Computed values

BaMgMnO3 in C2, Ga substituting for Mg, 1 in 6
functional: DFT (r2SCAN)
remark: doubtful: it includes the strain energy of another functional's geometry
substitution energy E_sub: 3.9 eV

ordered Si0.5Ge0.25Sn0.25 in Pm, biaxially strained by +1.5% in the (010) plane ({11-20} in parent hexagonal indices)
functional: DFT-PBE
unit-cell edge length a: 7.239 Å
b: 4.094 Å
unit-cell parameter c: 7.274 Å

NiSb2 in Pnnm, (010) surface, 15.7 Å film
functional: r2SCAN+rVV10
surface energy per unit area: 1.1 J m⁻²

stishovite (silica), (110)-oriented surface, t_film = 12.0 Å
functional: HSE06@PBE
theoretical minimum direct energy gap: 5.912 eV
expt.: bulk SiO2 (P42/mnm): optical gap = 8.75 eV (single crystal, 290 K, optical absorption threshold)

CoGeNiSi(010) in Pmc21, t_film = 11.6 Å
functional: DFT-PBE
near-Fermi-level density of states (DOS, window half-width ≈ 0.2 eV): 0.365 states/eV per atom

Cl4PbSr, film, in (11-20) orientation,, thickness ≈ 8 Å, indexed as {110} in the underlying cubic cell, Ca substituted for the outermost Pb
functional: DFT-PBE
ionisation energy: 6.1 eV

Bi2LuPt2Sc in R3m
functional: DFT (r2SCAN)
remark: doubtful: it includes the strain energy of another functional's geometry
formation energy from the elements: -1.1 eV/atom

B2 HfRu in Pm-3m, (110) surface, 11.3 Å film
functional: WC
near-Fermi-level density of states (DOS, window half-width ≈ 0.2 eV): 0.602 states/eV per atom

germanium in Ia-3
functional: GFN1-xTB (tight binding)
V/N: 23 Å³ per atom
expt.: Ge (Fd-3m): volume = 22.64 Å³/atom (298 K, diffraction)

AuCa2N in Cmcm
functional: DFT-PBEsol
bulk elastic modulus: 66 GPa

ordered Mg0.5Zn0.5Se, film, in (11-20) orientation,, roughly 8 angstroms thick
functional: HSE06@PBE
ionisation energy: 6.7 eV

Na2Pt4S3Se3 in Cm
functional: MACE-MPA-0 (machine-learned potential)
Voigt–Reuss–Hill shear modulus: 10.45 GPa
polycrystalline Young's modulus (Hill): 28.36 GPa
highest zone-center phonon frequency of the computed cell: 315.1 cm⁻¹

B-niobium pentoxide in C2/c, neutral oxygen vacancy (next to 2 Nb), 28-atom cell, O-rich growth conditions
functional: MACE-MPA-0 (machine-learned potential)
E_form: 4.2 eV

NbO4Ti in Cm
functional: DFT (LDA)
remark: doubtful
near-Fermi-level density of states (DOS, window half-width ≈ 0.4 eV): 0.363 states/eV per atom

tin dioxide(010) in Pbca, t_film = 4.8 Å
functional: DFT-PBEsol
ionisation energy: 8.3 eV
expt.: SnO2 (rutile, P42/mnm): ionisation energy = 8.5 eV

Mo3Ti2(100) in C2/m, t_film = 12.7 Å
functional: RPBE
near-Fermi-level density of states (DOS, window half-width ≈ 0.2 eV): 1.143 states/eV per atom

AlAs3In2 in I-4m2, neutral arsenic antisite on the aluminum site, 30 atoms per supercell
functional: HSE06@PBE
remark: doubtful: the step to a band edge, which was taken from another method's bands, may not hold here
theoretical widest DOS gap near the Fermi level EF: 0.988 eV
theoretical occupied-unoccupied gap: 0.988 eV

AsLaMn, film, in (100) orientation,, ~8 Å thick, indexed on the ordered crystal's axes, outermost La replaced by Y
functional: DFT-PBEsol
near-Fermi-level density of states (DOS, window half-width ≈ 0.2 eV): 0.892 states/eV per atom
spin polarisation in the vicinity of the Fermi level: -21.81 %
highest spin moment of any atom: 1.672 Bohr magnetons

Ge2O8SiSn in P2, neutral germanium vacancy (site 2 of 2), relative to the pure elements, supercell of 24 atoms
functional: PBE+D3
remark: doubtful: it includes the strain energy of another functional's geometry
E_form: 10.1 eV

hafnium silicate(110) in F-43m, t_film = 5.8 Å
functional: DFT-PBEsol
electron affinity χ: 3.2 eV

BSb in F-43m
functional: DFT-PBEsol
V/N: 18 Å³ per atom

C4GeSi3Sn2(11-20) in P3m1, t_film = 3.4 Å
functional: DFT (r2SCAN)
ionisation energy: 4.9 eV

AlAs2Ga3P2 in P3m1, neutral gallium vacancy (site 3 of 3), 32 atoms per supercell
functional: DFT-PBEsol
average outward displacement of the defect's nearest neighbors: -0.163 Å
largest atomic shift in the host crystal: 0.350 Å

Al6CuIrMo(100) in I4mm, t_film = 4.0 Å
functional: DFT-PBE
near-Fermi-level density of states (DOS, window half-width ≈ 0.2 eV): 0.593 states/eV per atom

orthorhombic NiGe in Pnma, (100) surface, 8.1 Å film
functional: DFT-PBE
average nearest-neighbor distance: 2.379 Å
geometric slab thickness excluding atomic radii: 7.324 Å
smallest interatomic separation: 2.337 Å

corundum-type titanium(III) oxide(0001) in R-3c, t_film = 9.3 Å
functional: AM05
surface energy per unit area: 1.8 J m⁻²

Mg5O10Si2Zn in C2/m
functional: DFT-PBE
formation energy from the elements: -2.6 eV/atom

CdPbSSe in R3m, neutral selenium vacancy, 28 atoms per supercell
functional: rev-vdW-DF2
average outward displacement of the defect's nearest neighbors: -0.028 Å
largest atomic shift in the host crystal: 0.242 Å

ordered Sc2Se0.5Te2.5 in Cm, 2D sheet, 1-layer
functional: rVV10
formation energy from the elements: -1.0 eV/atom

FeLiP in P4/nmm
functional: DFT-PBEsol
V/N: 13 Å³ per atom

Ni6Al5In4 in R3
functional: DFT (LDA)
remark: doubtful: it includes the strain energy of another functional's geometry
formation energy from the elements: -0.4 eV/atom

HfVS4 in P2/m, sheet, 1 layer
functional: PBE+D3(BJ)
magnetic moment per atom: 0.2 μ_B/atom